{"compound": "t-HfO2", "system": "under biaxial strain of -3.6% in the (001) plane, other dimensions fixed", "measured": "unstrained HfO2 (phase not stated): band gap 5.6 eV", "method": "LDA", "theoretical band gap [eV]": 4.45}
{"compound": "tetragonal InGaAsSb", "space_group": "P4mm, no. 99", "system": "ε_biax = -0.75% in the (001) plane", "method": "HSE06", "theoretical band gap [eV]": 0.00}
{"compound": "Ta3Ru4Cu", "space_group": "Pmmm", "system": "+4.5% uniaxial strain along [001]", "method": "MN12-L", "density of states within about 0.2 eV of the Fermi level [states/eV per atom]": 0.277}
{"compound": "tetragonal Y2AuO2", "space_group": "I4/mmm, no. 139", "method": "PBEsol", "elastic constant C33 [GPa]": 145.6, "elastic constant C44 [GPa]": 17.74, "Drude plasma energy (mean over directions) [eV]": 4.094, "Drude plasma energy (in the basal plane) [eV]": 4.999, "Drude plasma energy (along c) [eV]": 0.540, "resistivity times mean free path, ρλ (mean over directions) [10⁻¹⁶ Ω m²]": 22.76}
{"compound": "rock salt ZrN", "space_group": "Fm-3m, no. 225", "system": "ε_biax = -1.6% in the (111) plane", "method": "r2SCAN", "remark": "without LO-TO splitting", "top optical phonon [cm-1]": 506}
{"compound": "monoclinic BiGaO3", "space_group": "Cm, no. 8", "system": "9 GPa", "method": "r2SCAN", "remark": "doubtful: two programs disagree under PBEsol", "static permittivity": 99.3}
{"compound": "orthorhombic YCoAl2", "space_group": "Cmcm, no. 63", "system": "uniaxial strain ∥ [100]: +1.5%", "method": "r2SCAN", "lowest optical phonon at the zone centre (negative if imaginary) [cm⁻¹]": 112.8}
{"compound": "Cu4SiGeS4Te2", "space_group": "Cm", "method": "LDA", "remark": "doubtful: it includes the strain energy of another functional's geometry", "energy of mixing from Cu2GeS2Te and Cu2SiS2Te in the Imm2 structure [meV/atom]": 1.317}
{"compound": "orthorhombic Sc2Ga3N5", "space_group": "Imm2, no. 44", "method": "r2SCAN", "energy of formation [eV/atom]": -1.08}
{"compound": "cubic IrPdCuGa", "space_group": "F-43m, no. 216", "system": "ε_biax = +1% in the (001) plane", "method": "rSCAN", "volume [Å³/atom]": 13.6}
{"compound": "trigonal Pd2In3", "space_group": "P-3m1, no. 164", "system": "under biaxial strain of -2.4% in the (0001) plane, other dimensions fixed", "method": "HSE06", "remark": "doubtful: the k-mesh, or the interpolation on it, may be too coarse", "energy relative to the unstrained cell [meV/atom]": 16.84, "mean in-plane stress, positive in tension [GPa]": -6.079}
{"compound": "trigonal CaScAu2Ga2", "space_group": "P-3m1, no. 164", "method": "LDA", "density of states within about 0.2 eV of the Fermi level [states/eV per atom]": 0.395}
{"compound": "Mg3Hf2TiIr3Al3", "space_group": "Imm2", "system": "+0.75% biaxial strain in the (001) plane", "method": "MACE-MPA-0 (machine-learned potential)", "energy relative to the unstrained cell [meV/atom]": 0.637, "mean in-plane stress, positive in tension [GPa]": 0.838}
{"compound": "Al4N3P", "space_group": "P-43m", "system": "at 8 GPa", "method": "PET-OMat-S (machine-learned potential)", "mean lattice thermal conductivity at 300 K [W/(m K)]": 64.84, "mean lattice thermal conductivity at 300 K with a single isotope of each element [W/(m K)]": 64.86}
{"compound": "tetragonal AlRuAs", "space_group": "P4/nmm, no. 129", "system": "same cell size and shape as MgRuAs", "method": "r2SCAN", "mean distance to the nearest neighbour [Å]": 2.614, "mean distance from the Al site to its 10 nearest neighbours [Å]": 2.810}
{"compound": "monoclinic Sr2ZrTiO6", "space_group": "C2/m, no. 12", "method": "AM05", "remark": "doubtful: it includes the strain energy of another functional's geometry", "energy of formation [eV/atom]": -3.20}
{"compound": "trigonal Cd4STe3", "space_group": "P3m1, no. 156", "method": "PET-MAD-S 1.6 (machine-learned potential)", "mean lattice thermal conductivity at 300 K [W/(m K)]": 2.694, "lattice thermal conductivity across the c axis at 300 K [W/(m K)]": 2.731, "lattice thermal conductivity along the c axis at 300 K [W/(m K)]": 2.619, "mean lattice thermal conductivity at 300 K with a single isotope of each element [W/(m K)]": 2.721}
{"compound": "cubic MgSc3C", "space_group": "Pm-3m, no. 221", "method": "PET-OMAD-S (machine-learned potential)", "remark": "without LO-TO splitting", "top optical phonon [cm-1]": 382}
{"compound": "cubic Rb2NiF6", "space_group": "Fm-3m, no. 225", "measured": "volume 16.83 Å³/atom (diffraction)", "method": "TPSS", "volume [Å³/atom]": 17.7}
{"compound": "orthorhombic CaLaSi2", "space_group": "Amm2, no. 38", "method": "r2SCAN", "volume [Å³/atom]": 24.7}
{"compound": "RuPb2", "space_group": "I4/mcm", "method": "r²SCAN+SOC", "volume [Å³/atom]": 21.7}
{"compound": "Sc2YGaN4", "space_group": "R3m", "method": "vdW-DF3-opt1", "volume [Å³/atom]": 11.6}
{"compound": "hexagonal Ba3MgO4", "space_group": "P63/mmc, no. 194", "method": "rigid-ion Morse (force field)", "volume [Å³/atom]": 19.0}
{"compound": "triclinic Pb2Hg4Se3S3", "space_group": "P1, no. 1", "system": "ε_biax = +3% in the (001) plane", "method": "BEEF-vdW", "remark": "doubtful: it relaxed to a cell whose proportions differ from the given one's by over 8%", "energy relative to the unstrained cell [meV/atom]": 1.344, "mean in-plane stress, positive in tension [GPa]": 0.188}